First-principles data

Compound; Symmetry; Case; Method; Remark; Result; observed
rhombohedral Au₂NiSn₃; R-3c, rhombohedral; -; SevenNet-0 (machine-learned potential); -; volume per atom 22 Å^3/atom; -
SbNbO4; Cmmm; -; DFT (LDA); -; formation energy from the elements -2.2 eV atom⁻¹; -
cubic TlIn; Fd-3m, cubic; -; r²SCAN+rVV10; -; density of electronic states g(E) within roughly 0.4 eV on either side of the Fermi level 0.508 states/eV per atom; -
rhombohedral BiSbSeTe₂; R3m, rhombohedral; at p = 6 GPa; PBE+D3; without LO-TO splitting; highest-frequency Γ mode without LO–TO splitting 184 cm⁻¹; -
HfTi2ZrN4; P2/m; -; AM05; -; formation energy from the elements -2.1 eV atom⁻¹; -
hexagonal ordered Pt₂Ge₀.₅Si₀.₅; P-6m2, hexagonal; -; DFT-PBEsol; -; formation energy from the elements -0.4 eV atom⁻¹; -
cubic ReTe₂; Pa-3, cubic; -; LAK; -; magnetic moment 0.3 μB per atom; -
trigonal GaAlAsSb; P3m1, trigonal; at p = 0.5 GPa; DFT-PBEsol; -; wavenumber of the lowest-lying optical phonon at the Brillouin zone centre (negative if imaginary) 45.51 cm⁻¹; -
HfZrN2; C2/m; +2.4% shear strain between [100] and [010]; PET-OMat-S (machine-learned potential); -; "E_strained − E_unstrained 2.602 meV per atom; shear component of the stress tensor 2.913 GPa"; -
rock-salt TaC; Fm-3m; -; vdW-DF-cx; -; volume per atom 11 Å^3/atom; volume 11.04 Å³/atom (diffraction)
tetragonal SrCaSn₂O₆; P4/mmm, tetragonal; -; rigid-ion Morse (force field); without LO-TO splitting; highest-frequency Γ mode without LO–TO splitting 836 cm⁻¹; -
tetragonal ZrO₂; -; at p = 2 GPa; MACE-MPA-0+D3(BJ) (machine-learned potential); without LO-TO splitting; highest-frequency Γ mode without LO–TO splitting 620 cm⁻¹; ZrO2 (tetragonal, P42/nmc) at ambient pressure: highest zone-centre phonon 648 cm⁻¹ (powder, Raman spectroscopy)
orthorhombic Mn₂Fe₃Pd₇; Fmmm, orthorhombic; -; PET-OMat-S (machine-learned potential); not the ground state; formation energy from the elements -0.1 eV atom⁻¹; -
Ga2AlAs3; I-4m2; -; DFT (LDA); -; volume per atom 23 Å^3/atom; -
Ni2CrP2O9; Iba2; -; DFT (r2SCAN); -; calculated Eg sampled on the k-grid (possibly larger than the full-zone gap, set to 0 when less than 0.1 eV) 0.66 eV; -
tetragonal Sr₂In₃As₃; P4mm, tetragonal; -; PET-OMat-S (machine-learned potential); without LO-TO splitting; highest-frequency Γ mode without LO–TO splitting 158 cm⁻¹; -
MgAl2TiO6; P4/mmm; -; MACE-MPA-0 (machine-learned potential); -; "modulus of rigidity (Hill average) 114.0 GPa; Young's modulus (Voigt–Reuss–Hill average) 285.4 GPa; stiffness matrix element C11 353.9 GPa; stiffness matrix element C12 102.7 GPa; stiffness matrix element C13 111.4 GPa; stiffness matrix element C33 367.5 GPa"; -
Mn2S2Se; -; sheet, on the lattice of Ti2S2Se; DFT-PBE; doubtful: the average over energy may be far from the value at the Fermi level itself, and can even change the other way; spin polarization ratio near the Fermi energy 84.26 %; -
rhombohedral GaBAsSb; R3m, rhombohedral; -; DFT-PBE; -; volume per atom 21 Å^3/atom; -
monoclinic ordered NiSi₀.₂₅Ge₀.₇₅; P2₁/m, monoclinic; under biaxial strain of +1.6% in the (010) plane, other dimensions fixed; DFT (LDA); -; "density of electronic states g(E) within roughly 0.4 eV on either side of the Fermi level 0.301 states/eV per atom; E_strained − E_unstrained 7.025 meV per atom; average in-plane stress (σxx + σyy)/2 (tensile > 0) 5.340 GPa"; -
monoclinic VNbO₄; P2₁/c, monoclinic; -; HSEsol; -; largest atomic spin magnetic moment 1.476 μB; -
Hf₄MoSe₁₀; -; two-dimensional structure; DFT-PBEsol; -; "average nearest-neighbor distance 2.613 Å; thickness between the outermost atoms 3.318 Å; lattice parameter along the a axis 3.589 Å; unit-cell parameter b 31.15 Å; average distance from the Mo site to its 6 nearest neighbors 2.582 Å"; -
SrSbSe2F; P4/nmm; -1.2% biaxial strain in the (001) plane; PBE+D3(BJ); -; volume per atom 23 Å^3/atom; -
rhombohedral Cu₃Au₃Sn₂; R-3m, rhombohedral; -; DFT-PBE; -; formation energy from the elements 0.1 eV atom⁻¹; -